HISS predicts that NaCuHgSiS4 (I-4) has a V/N of 21.4 Å^3/atom.

PET-OMat-S (machine-learned potential) predicts that AlAu4Mg3 (P4/mmm) has a K_0 of 86 GPa.

HSE predicts that InKCl3 (R3) (+1% biaxial (0001) strain at constant perpendicular cell length) has a calculated E_gap of 3.14 eV.

GGA-PBEsol predicts that GaZnSr (P6_3/mmc) (remark: without LO-TO splitting) has a top zone-centre optical mode of 175 cm-1.

HSE predicts that Ti3Zn (Pm-3n) has a formation energy of -0.07 eV/atom.

PET-MAD-S 1.6 (machine-learned potential) gives In5P2Sb3 (Imm2) an elastic Debye temperature θ_D of 222.3 K.

GGA-PBEsol predicts that Rb3ClBr2 (Immm) has a V/N of 38.4 Å^3/atom.

PET-OMat-S (machine-learned potential) gives BaMn2SbAs (I4mm) (remark: not the ground state) a V/N of 22.2 Å^3/atom.

Experiment gives unstrained AlAgS2 (P3m1) a volume of 18.14 Å³/atom (diffraction). r²SCAN gives AlAgS2 (P3m1) (ε_biax = +1.5% in the (0001) plane) a V/N of 18.8 Å^3/atom.

r²SCAN gives La2Ge2Se (R-3m) (at p = 2 GPa) a lattice parameter a of 4.316 Å, a c-axis lattice parameter of 23.57 Å, a density ρ of 6.578 g/cm³, a mean nearest-neighbor separation of 2.869 Å, a shortest Se–neighbor distance in the first coordination shell of 3.111 Å and a maximum distance from Se to its first-shell neighbors of 3.111 Å.

GGA-PBEsol gives NbAu (Pmma) an elastic Debye temperature θ_D of 281.1 K.

optB86b-vdW+SOC predicts that Pd5Mn (Cmmm) has a net magnetic moment μ of 0.83 μ_B/atom.

vdW-DF-cx gives PtRu2 (P6_3/mmc) a calculated E_gap of 0.00 eV.

GGA-PBEsol predicts that Al2In3Sb5 (I-4m2) has a V/N of 32.3 Å^3/atom.

GGA-PBEsol gives RuWNbTa (P4mm) a bulk resistivity at room temperature of 15.1 μΩ cm.

GGA-PBEsol predicts that MgAs2O4 (C2/m) has a K_0 of 30 GPa.

r2SCAN+D3(BJ) predicts that SnI3 (C2/m) has a calculated E_gap of 1.90 eV.

TM gives W2NbZrGe2 (P4mm) a formation energy of -0.38 eV/atom.

PET-OMat-S (machine-learned potential) predicts that V2Co (Fmmm) (remark: doubtful: it relaxed to a cell whose proportions differ from the given one's by over 8%) has a formation energy of -0.09 eV/atom.

r²SCAN gives ZnCo2Ge2 (P-3m1) an out-of-plane (c-axis) ρλ product of 21.55 10⁻¹⁶ Ω m².

GGA-PBEsol gives AlW4B (I422) a density of states N(E) averaged over approximately E_F ± 0.4 eV of 0.612 states/eV per atom, a max. Γ phonon freq. (computed cell) of 519.0 cm-1 and an energy of mixing ΔE_mix (reference states: W2B and W2Al, both in space group I4/mcm) of 106.9 meV per atom.

r2SCAN0 predicts that AgBGeO4 (I-4) has a calculated E_gap of 4.66 eV.

r²SCAN gives EuC2 (I4/mmm) (ε_biax = +1% in the (001) plane) (remark: doubtful: the average over energy may be far from the value at the Fermi level itself, and can even change the other way) a density of states N(E) averaged over approximately E_F ± 0.2 eV of 1.590 states/eV per atom, a mean Fermi velocity ⟨v_F⟩ of 0.759 10⁵ m/s and a spin polarization near the Fermi level of 93.69 %.

r2SCAN+SOC gives Hg4S2SeTe (Amm2) (remark: doubtful: so small a gap may close between the k-points) a calculated E_gap of 0.05 eV.

DD-RSH-CAM predicts that Zn3Hg2MgTe6 (P3m1) (-2.4% uniaxial strain parallel to [0001]) has a calculated minimum direct band gap of 1.452 eV.

LDA gives Al3InP3As (Pmm2) (ε_biax = +0.75% in the (001) plane) a strain energy of 0.887 meV per atom and an average in-plane stress (tensile positive) of 0.866 GPa.

r2SCAN+SOC gives VZr2Si2 (P4/mbm) a V/N of 16.9 Å^3/atom.

LDA predicts that AlTiSr2O6 (Fm-3m) has a V/N of 10.9 Å^3/atom.

EAM (force field) predicts that AuTa (P4/nmm) (-1.2% uniaxial strain parallel to [100]) has a lowest zone-centre optic mode frequency (negative when imaginary) of 44.20 cm-1.

GGA-PBEsol gives GaPt2Ti3 (P4/mmm) an elastic tensor component C33 of 278.4 GPa, an elastic tensor component C44 of 119.8 GPa, a Poisson's ratio (Hill) of 0.287, a speed of sound (longitudinal, polycrystalline) of 5.181 km s⁻¹, a v_t (polycrystal) of 2.830 km s⁻¹ and an elastic Debye temperature θ_D of 380.8 K.

HSE06+D3 predicts that SnH3Cl (Cmc2_1) (at p = 4 GPa) has a V/N of 14.6 Å^3/atom.

r²SCAN gives Be2RbF5 (C2) (+4.5% [001]/[010] shear strain) a strain energy of 1.556 meV per atom and a shearing stress (τ) of 0.792 GPa.